formula; space group; case; method; result; experiment
ordered GaSe0.5S0.5; P-3m1; -; r2SCAN+rVV10; volume 23.1 Å³/atom; -
ZnTe; -; ultrathin sheet; DFT (PBEsol); ionization energy 5.09 eV; -
MnFeNi2; P4/mmm; -; DFT (PBEsol); "lattice constant a 3.501 Å; lattice constant c 3.537 Å; density 8.738 g/cm³; mean distance to the nearest neighbour 2.476 Å; shortest distance from Mn to its first shell of neighbours 2.476 Å; longest distance from Mn to its first shell of neighbours 2.488 Å"; -
TiV2NbSe8; Cmm2; -; DFT (PBEsol); "density 5.721 g/cm³; mean distance to the nearest neighbour 2.439 Å; lattice constant a 8.612 Å; lattice constant b 8.663 Å; lattice constant c 6.804 Å; mean distance from the Se site to its 3 nearest neighbours 2.488 Å"; -
W2Mo2GeSi7; P4mm; -; DFT (r2SCAN); formation energy -0.32 eV/atom; -
HgCr2S4; Fd-3m; -; DFT (PBEsol); net magnetic moment 0.85 μB/atom; saturation moment per atom 0.78 μB (spinel, in a saturating field, metamagnetic, spiral order in zero field)
Ag2Mg2CO; R3m; under biaxial strain of +0.8% in the (0001) plane; DFT (PBEsol); "density of states within about 0.2 eV of the Fermi level 0.309 states/eV per atom; energy relative to the unstrained cell 0.727 meV/atom; mean in-plane stress, positive in tension 0.955 GPa"; -
MnFePt6; P4/mmm; on the lattice of MnFeNi6; DFT (PBE); net magnetic moment 0.92 μB/atom; -
CsCl-type CoSi; Pm-3m; on the lattice of CoAl; MS2; net magnetic moment 0.46 μB/atom; -
Mo2V2S7Te; P3m1; -; r2SCAN+rVV10; computed band gap 0.00 eV; -
In2GaAsSb2; P3m1; -; PET-OMat-S (machine-learned potential); "shear modulus (Hill average) 21.28 GPa; Young's modulus (Hill average) 54.41 GPa; elastic constant C11 72.78 GPa; elastic constant C12 27.28 GPa; elastic constant C13 22.02 GPa; elastic constant C33 80.13 GPa"; -
WNbO4; P-6m2; -3% biaxial strain parallel to (0001), zero out-of-plane strain; r2SCAN+D3(BJ); density of states within about 0.2 eV of the Fermi level 0.423 states/eV per atom; -
Cu2InAlO4; P-3m1; under biaxial strain of +2% in the (10-10) plane; DFT (PBEsol); "energy relative to the unstrained cell 9.508 meV/atom; mean in-plane stress, positive in tension 6.363 GPa"; -
InGaAl2P4; R3m; -3% biaxial strain parallel to (0001), zero out-of-plane strain; DFT (PBEsol); "mean distance to the nearest neighbour 2.343 Å; shortest distance from Al to its first shell of neighbours 2.321 Å; longest distance from Al to its first shell of neighbours 2.337 Å"; -
TiReS4; P-3m1; -; optB88-vdW; net magnetic moment 0.00 μB/atom; -
MgZrOs2C4; P4mm; -; DFT (PBE); volume 12.3 Å³/atom; -
FePd6In; P4/mmm; -; PET-OMat-S (machine-learned potential); lowest optical phonon at the zone centre (negative if imaginary) 92.79 cm⁻¹; -
cubic HgF2; -; -; LDA+U; bulk modulus 120 GPa; bulk modulus 94.4 GPa (powder, high-pressure X-ray diffraction)
purple plague (AuAl2); Fm-3m; -; DFT (PBE); bulk modulus 102 GPa; -
Al3As2Sb; I-4m2; under biaxial strain of +2% in the (001) plane; PET-OMAD-S (machine-learned potential); "energy relative to the unstrained cell 4.904 meV/atom; mean in-plane stress, positive in tension 1.583 GPa"; -
In8AsPSb6; Imm2; +0.75% uniaxial strain along [100]; DFT (r2SCAN); volume 33.2 Å³/atom; -
Ga2Al3P2As3; R3m; uniaxial [1-100] strain of +3%; DFT (PBEsol); "lattice constant a 4.032 Å; lattice constant c 48.10 Å; density 3.805 g/cm³; mean distance to the nearest neighbour 2.410 Å; shortest distance from As to its first shell of neighbours 2.440 Å; longest distance from As to its first shell of neighbours 2.465 Å"; -
MgCd2ZnO4; P3m1; -; DFT (r2SCAN); formation energy -1.68 eV/atom; -
SnSi5; P21/m; +2% biaxial strain parallel to (001), zero out-of-plane strain; DFT (r2SCAN); mean electron effective mass 0.34 m_e; -
SrCaHf2O6; Cmmm; -; MACE-MPA-0+D3(BJ) (machine-learned potential); lowest optical phonon at the zone centre (negative if imaginary) -94.17 cm⁻¹; -
ordered CdTe0.75Se0.25; P-43m; under biaxial strain of +3% in the (111) plane; DFT (r2SCAN); lowest optical phonon at the zone centre (negative if imaginary) 39.30 cm⁻¹; -
GaAlN2; P3m1; -; DFT (PBEsol); computed smallest direct gap 2.839 eV; -
ordered Zr0.75Hf0.25O2; P4/mmm; -; DFT (r2SCAN); formation energy -3.70 eV/atom; -
ordered Mg0.5Zn0.5Se; R-3m; uniaxial [0001] strain of -2%; HSE06@PBE; computed band gap 1.09 eV; -
Ge2Sb2Te5; Cm; under biaxial strain of +2% in the (001) plane; rev-vdW-DF2; volume 33.2 Å³/atom; -
AlVAs2I2; Amm2; uniaxial [100] strain of -1.5%; PBE+D3(BJ); "density of states within about 0.4 eV of the Fermi level 0.493 states/eV per atom; largest spin moment on one atom 2.316 μB; energy relative to the unstrained cell 0.978 meV/atom; uniaxial stress, positive in tension -0.801 GPa"; -
Al2NP; P3m1; pressurized to 5 GPa; DFT (LDA); lowest optical phonon at the zone centre (negative if imaginary) 140.8 cm⁻¹; -